Computed values

PBEsol predicts that Nb5Cd [Cmmm, no. 65] has a density of states within about 0.2 eV of the Fermi energy of 0.908 states/eV per atom, a G_Hill of 58.67 GPa, an isotropic Young's modulus in the Voigt–Reuss–Hill (VRH) scheme of 157.6 GPa, a ν (Hill average) of 0.343, a polycrystalline longitudinal sound velocity of 5.227 km/s and a shear sound speed (polycrystalline) of 2.555 km/s.
rSCAN predicts that dibismuth tetroxide [P4_2/mnm, no. 136] (initial structure: Imma) (remark: doubtful: it includes the strain energy of another functional's geometry) has an E − E_rutile of -1.42 meV/atom.
SCAN predicts that Mn4CoAl5 [P4/mmm, no. 123] (ε_biax = +1% in the (001) plane) has a total magnetic moment per atom of 1.05 μB/atom.
PBEsol predicts that CoZr4N5 [I4/m, no. 87] (AFM stacking of FM (001) layers) (remark: doubtful) has a ΔE vs. the FM-initialized calculation of 39.10 meV per Co atom.
PET-OMat-S (machine-learned potential) predicts that Ba4Mg8SnBiAs6 [I-42m] has a min. optical phonon freq. at Γ (imag. as negative) of 33.69 cm⁻¹.
HSE06+D3(BJ) gives SbS2 [C2/m] (+1.5% biaxial strain in the (001) plane) a computed Eg^dir of 1.889 eV.
PBEsol predicts that Rb2PdF3Cl [Amm2, no. 38] (fixed K2PdF3Cl cell) has a mean distance to the closest neighbouring atom of 2.223 Å and a ⟨dNN⟩ (Rb site, 6-fold coordination) of 2.746 Å.
PBEsol predicts that La6AgAuO12 [C2/m, no. 12] (ε_biax = -3% in the (001) plane) (remark: doubtful: two programs disagree under PBEsol) has a strain energy of 23.47 meV/atom.
vdW-DF2 gives SnZnSe2 [P3m1, no. 156] (pressurized to 2 GPa) an average volume per atom of 29.5 A^3/atom.
PBEsol predicts that IrGe [Pnma, no. 62] has an average volume per atom of 15.4 A^3/atom. As measured, it has a volume of 15.37 Å³/atom (diffraction).
r2SCAN gives ZnCd3STe3 [P3m1, no. 156] a mh* (harmonic average over directions) of 0.234 m0.
PBEsol gives Ba2Mo3O8 [C2/m, no. 12] a total magnetic moment per atom of 0.45 μB/atom.
HISS predicts that UBi2O6 [P-3m1, no. 164] (ε_biax = +1% in the (0001) plane) has a conduction-band effective mass of 3.48 m0.
PBEsol predicts that D03 Mn3Ga [Fm-3m] (remark: not the ground state) has a total magnetic moment per atom of 0.73 μB/atom. In experiments on Mn3Ga (cubic D0_3, Fm-3m), the saturation moment per atom is 0.133 μB (film, 300 K, on V-buffered MgO, possible atomic disorder).
r2SCAN predicts that UNi2B2C [I4/mmm] (+2.25% uniaxial strain along [110]) has a total magnetic moment per atom of 0.00 μB/atom.
optB86b-vdW predicts that MnPd [P4/mmm, no. 123] has a total magnetic moment per atom of 0.00 μB/atom.